Crystal  Space group  System  Method  Remark  Result  lab value
Cd₂MgCl₆  P3̄1m, #162  atomically thin sheet, 1 layer thick  PBE+D3(BJ)  -  calculated direct gap Eg,dir 4.199 eV  -
AlCl₃  C2/m, #12  atomically thin sheet, 1 layer thick  PBE+D3  -  calculated VBM–CBM gap 5.53 eV  -
GaInSSe  R3m, #160  -  SevenNet-0+D3(BJ) (machine-learned potential)  -  minimum optical phonon frequency ω_min at the Γ point (imaginary modes negative) 37.38 1/cm  -
α-SnS  Pnma  -  rVV10  -  volume 26.0 Å³/atom  volume = 24.19 Å³/atom (diffraction)
Ga₂CO  P3m1, #156  (112̄0) facet, thickness t = 5.0 Å  SevenNet-l3i5 (machine-learned potential)  -  specific surface energy 1.09 J/m2  -
ordered CdSe₀.₈Te₀.₂  I4̄m2, #119  Bi(Se) center (site 2 of 2), with 25% bismuth  PBE  doubtful  total spin moment ms of the cell 0.339 μB; largest on-site spin moment 0.137 μB  -
1T-HfS₂  P3̄m1, #164  atomically thin sheet, 2-layer-thick film  PET-OMat-S+D3(BJ) (machine-learned potential)  -  cleavage energy 0.43 J/m2  -
CoFe₂Mn₂  C2/m, #12  -  r2SCAN  -  magnetization M 1.98 μ_B/atom  -
Pt₂Pd₆GeSi₇  Pm, #6  -  PBEsol  -  mean Pt–neighbor distance (10 nearest neighbors) 2.665 Å; mean Pd–neighbor distance (10 nearest neighbors) 2.662 Å  -
KI  Fm-3m  (001) surface, 14.4 Å film  PBE  -  E_vac − E_CBM 1.83 eV  KI (Fm-3m): electron affinity = 1.1 eV
Cu₂AgPt  Pmm2, #25  -  EAM (force field)  -  volume 13.7 Å³/atom  -
ordered AlP₀.₅Sb₀.₅  Pm, #6  -  r2SCAN  -  mass per unit volume 3.489 g/cm³; ⟨dNN⟩ 2.450 Å; lattice parameter along the a axis 7.141 Å; unit-cell parameter b 4.113 Å; unit-cell edge length c 10.05 Å; β (conventional cell) 90.12 °  -